First-principles data

| Crystal | Space group | System | experiment | Method | Result |
|---|---|---|---|---|---|
| plumbous iodide | #58 | - | PbI2 (2H, P-3m1): density = 6.16 g/cm³; PbI2 (P-3m1): cohesive energy = 139.7 kcal/mol, or 2.019 eV per atom | r²SCAN+rVV10 | mass per unit volume 5.84 g/cm3; energy relative to competing phases 42 meV/atom; cohesive energy 2.69 eV per atom |
| copper monoiodide | #129 | - | CuI (γ, cubic, F-43m): band gap = 3.12 eV (direct, at low temperature) | DD-r²SCANH with spin-orbit coupling | calculated band gap 3.05 eV |
| (100) AlLaN2 surface | #14 | - | - | r²SCAN+rVV10 | specific surface energy 0.93 J/m2 |
| AlZnCu6 | #225 | - | - | DFT-r2SCAN | atomic volume 12.0 Å³/atom |
| (111) D8m pentatungsten trisilicide surface | - | - | - | DFT-r2SCAN | specific surface energy 2.58 J/m2 |
| LiSiBO4 | #7 | - | - | DD-r²SCANH | calculated band gap 10.77 eV |
| ordered TcAlGe0.5Si0.5 | #7 | point defect H_i | - | DFT-r2SCAN | H binding energy (one added atom) -1.44 eV; relaxation volume of one H interstitial 4.1 Å^3; H-induced change in net cell magnetic moment (one atom added) 0.00 μ_B |
| MgLi2Cl4 | #65 | - | - | DFT-r2SCAN | mass per unit volume 2.18 g/cm3; energy relative to competing phases -3 meV/atom |
| Al2Mg2Na3F13 | #8 | - | - | DFT-r2SCAN | net magnetic moment μ 0.00 Bohr magnetons per atom |
| PtCsSi | #129 | - | - | DFT-PBE | net magnetic moment μ 0.00 Bohr magnetons per atom |
| InCsI2 | #166 | - | - | r²SCAN+rVV10 | enthalpy of formation -1.09 eV per atom |
| Sn2ScBa2 | #65 | - | - | DFT-r2SCAN | net magnetic moment μ 0.00 Bohr magnetons per atom |
| fluorite-type rhodium dihydride | - | - | - | r²SCAN+rVV10 | mass per unit volume 8.67 g/cm3; cohesive energy 3.51 eV per atom; D(EF) 0.24 per eV per atom |
| cadmium selenate | #31 | - | - | DFT-r2SCAN | calculated band gap 2.96 eV |
| Tm2Ni4ZnIn | Pmm2 | - | - | DFT-PBEsol | mass per unit volume 9.81 g/cm3; D(EF) 0.63 per eV per atom |
| calcium silicon nitride | #122 | - | - | PBEsol ΔSCF, scaled to measurement | est. first 4f-to-5d transition energy of Ce(III) in absorption 2.58 eV |